Within r2SCAN+rVV10, Li₄Hg₂₉Mn₂Se₃₂ [No. 35] is found to have a volume of 27.8 Å³/atom.
Within rVV10, TaWSe₄(0001) surface [No. 164] is found to have a work function of 4.68 eV.
As measured, Sb2O3 (Fd-3m) has an optical gap of 4.0 eV (roughly, for indirect transitions, at an unstated temperature, by optical measurements). As measured, Sb2O3 (Pccn) has a band gap of 3.32 eV (powder, UV-Vis diffuse reflectance). Within HSE06, antimony sesquioxide [No. 167] is found to have a calculated least direct gap of 3.51 eV and a calculated band gap with spin-orbit coupling of 3.31 eV.
Al₄RhF₁₅(112̄0) surface [No. 167] was studied in r2SCAN, where its ionization energy equals 8.68 eV.
Within r2SCAN+U, FeGa₃O₆ [No. 206] is found to have a largest atomic moment of 4.03 μB, a magnetisation of 0.00 T and a lead of parallel spins over the best other order of -15 meV per magnetic atom.
ordered Hf₀.₂₅Ti₀.₇₅N [No. 221] was studied in r2SCAN, where its density equals 7.76 g/cm³, its energy above competing phases equals 37 meV/atom, its cohesive energy equals 6.85 eV/atom and its states at Fermi level equals 0.41 per eV per atom.
In experiments on PbSnO3 (phase not stated), the density is 8.1 g/cm³. Within r2SCAN, lead metastannate [No. 74] is found to have a density of 9.19 g/cm³, an energy above competing phases of 65 meV/atom and a cohesive energy of 4.49 eV/atom.
Si22BAsO48 [C2] was studied in r2SCAN, where its density equals 2.75 g/cm³, its energy above competing phases equals 25 meV/atom and its cohesive energy equals 6.34 eV/atom.
Within r2SCAN, Co₃InN(111) surface [No. 221] is found to have a work function of 4.74 eV.
Within r2SCAN, LaCuO₃ [No. 204] is found to have a calculated band gap of 0.28 eV.
Sc₆Al₄B₉ [No. 164] was studied in r2SCAN, where its energy above competing phases equals 117 meV/atom and its states at Fermi level equals 0.35 per eV per atom.
Within r2SCAN+U, Mn₂CrTaO₆ [No. 155] is found to have a net moment of 0.00 μB/atom.
Within r2SCAN, yttrium oxide hydroxide [No. 87] is found to have a volume of 15.1 Å³/atom.
Within r2SCAN, Y₁₂Ga₃O₅ [No. 230] is found to have a shear modulus of 40 GPa and a Young's modulus of 101 GPa.
tantalum dioxide fluoride [No. 127] was studied in r2SCAN, where its shear modulus equals 56 GPa and its Young's modulus equals 147 GPa.
Within r2SCAN, the (112) surface of Ti2Cu2GeSi [Pmn21] is found to have a surface energy of 1.83 J/m2.
Within r2SCAN+U+rVV10, Ni₁₂O₁₃ [No. 12] is found to have an energy of formation of -1.12 eV/atom.
ZrSiO(021) surface [No. 63] was studied in r2SCAN, where its surface energy equals 0.68 J/m2.
Sc₂TeS₂ [No. 71] was studied in HSE06, where its calculated band gap equals 1.52 eV.
Within r2SCAN+rVV10, Li₄Ba₂SrBi₄ [No. 71] is found to have a calculated band gap of 0.00 eV.
RuNbO₄ [No. 113] was studied in r2SCAN, where its net moment equals 0.00 μB/atom.
Within r2SCAN+rVV10, Bi₃Sb₂Te₂ [No. 12] is found to have a volume of 34.8 Å³/atom.
Within HSEsol, CuPSe [No. 62] is found to have a net moment of 0.00 μB/atom.
BaBeO₂ [No. 167] was studied in HSEsol, where its volume equals 14.8 Å³/atom.
Na₅InO₄(101) surface [No. 59] was studied in the study of adsorption in HSE06 (starting from r2SCAN's structures) (remark: at this coverage), where its adsorption energy of H by HSE06 equals -0.68 eV.
As measured, V2O5 (Pmmn) has a volume of 12.91 Å³/atom (diffraction). Within r2SCAN+D4, V2O5 [C2/m] is found to have a volume of 12.2 Å³/atom.
Within r2SCAN, Ta₄MnSi₃ [No. 140] is found to have a calculated band gap of 0.00 eV.
Within r2SCAN, KNbO₂ [No. 8] is found to have a density of 5.17 g/cm³, an energy above competing phases of 130 meV/atom and a cohesive energy of 5.46 eV/atom.
Ra₃Ge₄Se [No. 140] was studied in HSE06, where its calculated band gap equals 1.18 eV.
Na₁₂(CN₂)₅ [No. 12] was studied in HSE06, where its calculated band gap equals 0.85 eV.
Ni₃O₄ [No. 65] was studied in r2SCAN, where its shear modulus equals 86 GPa and its Young's modulus equals 220 GPa.
Within an optimally tuned hybrid with spin-orbit coupling, SbB₄As₃O₁₆ [No. 146] is found to have a calculated band gap of 6.96 eV.